HSE gives monoclinic ordered Ga0.5Al0.5As0.75Sb0.25 (Pm, #6) (same cell size and shape as Ga2Al2P3Sb) a calculated lowest direct band-gap energy E_dir of 1.363 eV.

HSE gives monoclinic ordered Sb2Te0.75Se2.25 (Pm, #6) a calculated lowest direct band-gap energy E_dir of 0.916 eV.

HSE06@PBE predicts that t-selenium (ε_biax = +1.6% in the (0001) plane, all other strains zero) has a calculated lowest direct band-gap energy E_dir of 1.201 eV. Measurements on unstrained Se (P3221) find a smallest direct gap of 1.95 eV (at an unstated temperature).

GW (G₀W₀@PBE) gives h-MgO (P63/mmc) (at 4 GPa) a calculated lowest direct band-gap energy E_dir of 5.977 eV. In experiments on MgO (Fm-3m) at ambient pressure, the band gap is 7.8 eV.

HSE06@PBE predicts that hexagonal LuGaO3 (P63/mmc, #194) (ε_biax = -2.4% in the (11-20) plane, all other strains zero) has a calculated lowest direct band-gap energy E_dir of 4.904 eV.

GGA-PBE gives trigonal ordered Sn0.2Si0.8C (P3m1, #156) (-3% [1-100] uniaxial strain, lateral dimensions fixed) a calculated lowest direct band-gap energy E_dir of 2.134 eV.

B3LYP gives ferroselite (iron diselenide) ((010) plane strained biaxially by +1%) a calculated lowest direct band-gap energy E_dir of 2.434 eV.

r2SCAN+rVV10 gives WO3 (Pm-3m) a calculated lowest direct band-gap energy E_dir of 2.006 eV. As measured, WO3 (P21/c) has a smallest direct gap of 3.5 eV (direct optical gap, photoelectrochemical).

vdW-DF gives monoclinic InAlSe3 (C2/m, #12) (+1.5% uniaxial deformation along [100]) a calculated lowest direct band-gap energy E_dir of 0.169 eV.

GGA-PBE predicts that monoclinic SiGeN2O (P21, #4) ((100) plane strained biaxially by +1%) has a calculated lowest direct band-gap energy E_dir of 3.698 eV.

mBJ gives Li4Zr2SiGeO10 (P-4m2) a calculated lowest direct band-gap energy E_dir of 5.868 eV.

r²SCAN gives CrGeO3 (R-3) a calculated lowest direct band-gap energy E_dir of 0.781 eV.

HSE06@PBE gives monoclinic ordered Ga0.75Al0.25P (Cm, #8) (ε_biax = +2% in the (010) plane, all other strains zero) a calculated lowest direct band-gap energy E_dir of 2.364 eV.

WC gives cubic perovskite potassium niobate a calculated lowest direct band-gap energy E_dir of 2.139 eV.

GW (G₀W₀@PBE) gives tetragonal ordered Hf0.75Zr0.25O2 (P-4m2, #115) ((001) plane strained biaxially by -1.2%) a calculated lowest direct band-gap energy E_dir of 6.107 eV.

PBE0 gives trigonal Cd3Se2Te (P3m1, #156) (under +3.6% shear between [1-100] and [11-20]) a calculated lowest direct band-gap energy E_dir of 1.213 eV.

HSE06@PBE gives BaMg2P2 (P-3m1) a calculated lowest direct band-gap energy E_dir of 2.545 eV.

HSEsol gives Bi2O2Se (I4/mmm) a calculated lowest direct band-gap energy E_dir of 2.174 eV.

LDA predicts that diamond-cubic germanium has a calculated lowest direct band-gap energy E_dir of 0.299 eV.

HSE06@PBE predicts that tetragonal ordered Ge0.5Sn0.5O (P4/nmm, #129) has a calculated lowest direct band-gap energy E_dir of 1.478 eV.

GW (G₀W₀@PBE) gives LiBO2 (I-42d) (-1% uniaxial strain along [001]) a calculated lowest direct band-gap energy E_dir of 10.01 eV. Measurements on unstrained LiBO2 (P21/c) find an optical gap of 7.56 eV (vacuum-UV transmission cutoff).

GLLB-SC gives defect chalcopyrite ZnGa2Se4 (I-4) a calculated lowest direct band-gap energy E_dir of 2.402 eV. Experiment gives ZnGa2Se4 (I-4) a band gap of 2.2 eV (defect chalcopyrite, 298 K, approximate).

GW (G₀W₀@PBE) predicts that LiBaP (P-62m) (+2.4% biaxial strain in the (0001) plane) has a calculated lowest direct band-gap energy E_dir of 1.353 eV.

HSE06@PBE gives Al2PAs (P-4m2) (on the lattice of Ga2PAs) a calculated lowest direct band-gap energy E_dir of 2.082 eV.

B3LYP predicts that tetragonal Cs2HgF4 (I4/mmm, #139) ((001) plane strained biaxially by -3%) has a calculated lowest direct band-gap energy E_dir of 5.541 eV.

HSE06@PBE gives orthorhombic GeO2 (germanium dioxide) (Pna21, #33) a calculated lowest direct band-gap energy E_dir of 5.404 eV. As measured, GeO2 (rutile, P42/mnm) has a band gap of 4.68 eV.

optB86b-vdW predicts that trigonal ordered In0.25Ga0.75Se0.5S0.5 (P3m1, #156) (under 2 GPa pressure) has a calculated lowest direct band-gap energy E_dir of 0.959 eV.

HSE06@PBE gives hexagonal MoSTe (P63mc, #186) a calculated lowest direct band-gap energy E_dir of 1.847 eV.

r2SCAN+rVV10 predicts that orthorhombic In2B4N3P3 (Amm2, #38) (under 6 GPa pressure) (remark: doubtful: the gap is so narrow that the bands may be crossed or inverted) has a calculated lowest direct band-gap energy E_dir of 0.270 eV.

HSE gives monoclinic Ta2O5 (tantalum pentoxide) (Cm, #8) a calculated lowest direct band-gap energy E_dir of 4.660 eV. When Ta2O5 (Amm2) is measured, the band gap is 4.0 eV (powder, diffuse reflectance).

LDA gives Pb5Ge3O8 (Cm) (-3% biaxial strain in the (010) plane) a calculated lowest direct band-gap energy E_dir of 0.672 eV.

PBE0 gives SrTiO3 (P4mm) a calculated lowest direct band-gap energy E_dir of 4.398 eV. In the lab, SrTiO3 (Pm-3m) shows a smallest direct gap of 3.74 eV (photoelectrolysis quantum efficiency).